First-principles data

1. W₂TeO₉ (space group No. 65), at 5 GPa: PET-OMAD-S (machine-learned potential) volume 15 A^3/atom
2. Ga₄N₃P (space group No. 156), -3% (101̄0) biaxial strain: PET-OMat-S (machine-learned potential) volume 13 A^3/atom
3. Ga₂Al₂Sb₃As (space group No. 160), +0.5% (112̄0) biaxial strain: CHGNet 0.3.0 (machine-learned potential) volume 28 A^3/atom
4. AuCuSn₂ (space group No. 164), uniaxial [11̄00] strain of -1.5%: revPBE+D3(BJ) volume 20 A^3/atom
5. CoAl2O4 (space group Fd-3m): DFT (PBEsol) (remark: not the ground state) volume 9 A^3/atom
6. CsHgMoS4 (space group F-43m): DFT (PBEsol) volume 47 A^3/atom
7. V4Fe2C (space group Fd-3m): DFT (PBE) volume 11 A^3/atom
8. ScGaN₂ (space group No. 123), uniaxial [110] strain of -0.8%: PET-MAD-S 1.6+D3(BJ) (machine-learned potential) volume 10 A^3/atom
9. GeTe (space group No. 194): rev-vdW-DF2 volume 27 A^3/atom [expt.: GeTe (Fm-3m): volume 27.16 Å³/atom (diffraction)]
10. PbBrI (space group No. 216), at 4 GPa: DFT (PBEsol) volume 32 A^3/atom
11. calcite LuBO₃: DFT (PBEsol) volume 11 A^3/atom [expt.: volume 11.31 Å³/atom (diffraction)]
12. SnGeO₄ (space group No. 65), +2% (001) biaxial strain: PBEsol+D3(BJ) volume 11 A^3/atom
13. ScBi2AlO6 (space group R3): DFT (PBEsol) volume 12 A^3/atom
14. Li₂NiTa₂O₇ (space group No. 63): PBE+U volume 11 A^3/atom
15. Al₅NP₄ (space group No. 44), uniaxial [010] strain of -1.6%: GFN1-xTB (tight binding) volume 19 A^3/atom
16. NiAg (space group No. 166), +2% (112̄0) biaxial strain: SevenNet-l3i5 (machine-learned potential) volume 15 A^3/atom
17. Sc₃AlO₆ (space group No. 146): DFT (PBEsol) volume 11 A^3/atom
18. CrTiZrN₃ (space group No. 44): SevenNet-0 (machine-learned potential) volume 10 A^3/atom
19. Sn₂Pb₃Si₃ (space group No. 160): DFT (PBEsol) volume 33 A^3/atom
20. Na₃MnCPO₇ (space group No. 11), uniaxial [001] strain of +1%: DFT (PBEsol) volume 12 A^3/atom [expt.: unstrained Na3MnCPO7 (P21/m): volume 12.04 Å³/atom (diffraction)]
21. α-NiS (space group No. 194): DFT (PBE) volume 13 A^3/atom [expt.: volume 13.60 Å³/atom (diffraction)]
22. In₂PAs (space group No. 115), at 4 GPa: TPSS volume 26 A^3/atom
23. nickeline (NiAs) (space group P63/mmc), +2% biaxial strain in the (10-10) plane: r2SCAN meta-GGA volume 14 A^3/atom [expt.: unstrained NiAs (P63/mmc): volume 14.07 Å³/atom (diffraction)]
24. Sr₂ZrTiO₆ (space group No. 87): r2SCAN meta-GGA volume 13 A^3/atom